Calculated properties

## GaIn2Zr3 (P4/mmm)
DFT (r2SCAN) results
density of states within about 0.2 eV of the Fermi level: 0.599 states/eV per atom
Drude plasma energy (mean over directions): 4.686 eV
Drude plasma energy (in the basal plane): 5.389 eV
Drude plasma energy (along c): 2.793 eV
resistivity times mean free path, ρλ (mean over directions): 13.24 10⁻¹⁶ Ω m²
resistivity times mean free path, ρλ (in the basal plane): 9.894 10⁻¹⁶ Ω m²

## Ca5SrSe6 (C2/m)
hybrid DFT (HSE06) results
calculated smallest direct gap: 3.727 eV
hole mass (harmonic mean over directions): 0.410 m_e

## Bi4SrBa3Cs4 (I-42m)
DFT (r2SCAN) results
formation energy: -0.90 eV/atom

## Zr4C2SbP (P-6m2)
hybrid DFT (HSE06) results
density of states within about 0.2 eV of the Fermi level: 0.407 states/eV per atom

## PbCd4S4Se (R3m)
DFT (r2SCAN) results
formation energy: -0.72 eV/atom

## Sb3AlP3As (Amm2)
hybrid DFT (HSE06) results
calculated band gap: 0.00 eV

## In2CoSr (Cmcm)
DFT (r2SCAN) results
density of states within about 0.4 eV of the Fermi level: 0.871 states/eV per atom
highest zone-centre vibration of the computed cell: 181.4 cm⁻¹

## Rh6NbHf (P4/mmm)
r2SCAN+SOC results
volume: 14.7 Å³/atom

## AlCdZnNaSe3S (P1)
r2SCAN+D4 results
remark: doubtful: it includes the strain energy of another functional's geometry
formation energy: -1.03 eV/atom

## TiSiO4 (Cmmm)
DFT-PBEsol results
hole mass (harmonic mean over directions): 1.788 m_e
shear modulus (Hill average): 149.5 GPa
Young's modulus (Hill average): 375.7 GPa
Poisson's ratio (Hill average): 0.256
longitudinal speed of sound in a polycrystal: 10.36 km/s

## Ni2MoSi2 (P4/mbm)
PET-OMat-S (machine-learned potential) results
formation energy: -0.41 eV/atom

## ZnRa2TeO6 (Fm-3m)
PET-MAD-S 1.6 (machine-learned potential) results
volume: 14.3 Å³/atom

## TiWSi3C5 (P3m1), uniaxially strained by -1.6% along [11-20]
SevenNet-l3i5 (machine-learned potential) results
volume: 11.4 Å³/atom

## PNO (Cc), (001) in-plane biaxial strain of +3%
DFT-PBEsol results
energy relative to the unstrained cell: 4.525 meV/atom
mean in-plane stress, positive in tension: 2.187 GPa

## HfSn2S5Se (P3m1)
rVV10 results
volume: 23.8 Å³/atom

## cubic CaF2, uniaxial strain ∥ [110]: +2%, transverse dimensions constant
HISS results
calculated band gap: 10.44 eV
measured: unstrained CaF2 (Fm-3m): band gap 12.0 eV